Compound	Symmetry	Case	experiment	Theory	Remark	Result
Sr3CuFe2O6	P4/mmm	+2.25% uniaxial strain along [100], other dimensions held	-	DFT (PBE)	-	calculated band gap 0.00 eV
Ru2Nb2CN3	I4/mmm, #139	at 10 gigapascals	-	DFT (LDA)	-	DOS within ~0.2 eV of E_F 0.654 states/eV per atom
SnSi4C2Ge3	Cm, #8	-	-	MACE-MPA-0 (machine-learned potential)	-	volume 17.8 Å^3/atom
ScAl3O6	P-3m1, #164	(0001) plane strained biaxially by -3%, remaining dimensions unchanged	-	hybrid DFT (HSE06)	-	calculated band gap 6.00 eV
NiCoSn2	P6/mmm, #191	-	-	MACE-MPA-0 (machine-learned potential)	-	arithmetic mean of the Voigt and Reuss shear moduli 61.12 GPa; E_Hill 157.0 GPa; elastic stiffness coefficient c11 203.6 GPa; elastic stiffness coefficient c12 94.31 GPa; elastic stiffness coefficient c13 65.73 GPa; elastic stiffness coefficient c33 233.6 GPa
Ag3SCl	R3, #146	-	-	HSE06@PBE	-	calculated E_g (direct) 1.901 eV
InGaAlAs3	P3m1	-	-	DFT (PBEsol)	-	volume 24.6 Å^3/atom
Al2SeS	-	2D sheet, isotropic in-plane strain of -2%	-	MACE-MPA-0 (machine-learned potential)	-	ΔE vs. the undeformed cell 8.503 meV atom⁻¹; average in-plane stress (tensile positive) -2.480 N/m
Ga2BSbAs2	P3m1	-	-	PET-OMAD-S (machine-learned potential)	-	elastic stiffness coefficient c44 37.30 GPa; Voigt-Reuss-Hill Poisson ratio ν_VRH 0.252; empirically predicted hardness H_V 6.590 GPa; longitudinal wave speed c_L in a polycrystal 4.871 km/s; transverse acoustic velocity v_T in polycrystalline form 2.804 km/s; Debye temperature (elastic) 335.9 K
Ca2Ir2O5	P4/mmm, #123	-	-	DFT (PBEsol)	-	ρ_calc 7.775 g/cm3; ⟨d_NN⟩ 2.112 Å; lattice constant a 5.523 Å; length of lattice vector c 3.813 Å; mean bond length between the Ca site and its 10 nearest neighbours 2.736 Å
CSi3O8	P3m1, #156	-	-	r2SCAN+rVV10	doubtful	orientationally averaged effective hole mass (harmonic average) 1.341 m_0
Hf2Zr3S10	-	2D sheet, isotropic in-plane strain of -2.4%	-	DFT (PBE)	-	EA 5.35 eV
CoNi3Si8	C2/m	+3.6% shear strain between [010] and [100]	-	DFT (PBE)	-	DOS within ~0.4 eV of E_F 0.219 states/eV per atom; ΔE vs. the undeformed cell 2.630 meV atom⁻¹; τ 1.727 GPa
SrTi2GeO6	P4/mmm	at 2 GPa	-	DFT (PBEsol)	-	lattice constant a 3.854 Å; length of lattice vector c 7.697 Å; ρ_calc 5.114 g/cm3; ⟨d_NN⟩ 2.079 Å
ZrHf2C2Si	P3m1, #156	-3.6% isotropic strain within the (0001) plane	-	DFT (PBEsol)	-	out-of-plane strain normal to (0001) 2.771 %
CrMnTe2	Pmma, #51	relaxed from Pmma	-	DFT (PBE)	-	volume 22.8 Å^3/atom
GaAlN2	P3m1, #156	-	-	PET-OMat-S (machine-learned potential)	-	lowest ω_opt(Γ) (< 0 if imaginary) 184.9 cm-1
KBe2BO3F2	R32, #155	-0.8% axial strain in the [11-20] direction	unstrained KBe2BO3F2 (R32): optical gap 9.7 eV (7 K, lowest)	HSE06@PBE	-	calculated band gap 8.00 eV
TiMoSi2	Pmm2	-0.75% biaxial strain in the (001) plane	-	DFT (r2SCAN)	-	volume 14.4 Å^3/atom
CdHg2Se3	C222	-	-	MACE-MPA-0 (machine-learned potential)	-	arithmetic mean of the Voigt and Reuss shear moduli 12.92 GPa; E_Hill 34.90 GPa
ScFe3Mn3Sn6	P6mm, #183	+1.5% isotropic strain within the (0001) plane	-	SevenNet-0 (machine-learned potential)	-	ΔE vs. the undeformed cell 4.038 meV atom⁻¹; average in-plane stress (tensile positive) 2.405 GPa
MoRu	P4/mmm, #123	-	-	RPBE	without LO-TO splitting	highest phonon wavenumber at q = 0 (without LO–TO splitting) 203 cm-1
ZrTi3O8	P2/m, #10	-1% isotropic strain within the (010) plane	-	DFT (r2SCAN)	-	maximum first-shell bond length around oxygen 2.100 Å; out-of-plane strain normal to (010) 0.704 %
W2Ti2S3Se5	P3m1, #156	-	-	PBE+D3(BJ)	-	volume 19.4 Å^3/atom
Ta3MoSe8	-	2D sheet	-	DFT (PBEsol)	-	DOS within ~0.2 eV of E_F 0.227 states/eV per atom
MgSc7	P-6m2, #187	+1.2% isotropic strain within the (0001) plane	-	PET-OMat-S (machine-learned potential)	-	ΔE vs. the undeformed cell 2.151 meV atom⁻¹; average in-plane stress (tensile positive) 1.149 GPa
HfMo3N4	P2/m, #10	-	-	DFT (PBEsol)	doubtful: it includes the strain energy of another functional's geometry	heat of formation -0.87 eV per atom
W2Se3Te	-	sheet	-	DFT (PBE)	-	average two-dimensional elastic modulus E_2D 106.8 N/m
WMoO6	Pmm2, #25	-	-	SCAN	doubtful: it includes the strain energy of another functional's geometry	total energy with respect to the Pmma configuration with 67% unlike-atom pairs -1.122 meV atom⁻¹
BiSb5Se9	-	2D sheet	-	LAK	-	average electron effective mass 0.15 m_0
Bi5Sb3	R3m	-	-	PBE+rVV10L	-	volume 34.1 Å^3/atom
SnGeSi	Cm, #8	+0.8% isotropic strain within the (100) plane	-	PET-OMat-S (machine-learned potential)	-	volume 26.7 Å^3/atom